DFT (PBE) gives TlInS2-II (space group R-3m) a cell volume per atom of 25.1 Å³ per atom. In the lab, it shows a volume of 23.39 Å³/atom (diffraction).
MACE-MPA-0 (machine-learned potential) predicts that La2HfN2S2 (space group P-6m2) has a formation energy of -1.45 eV/atom.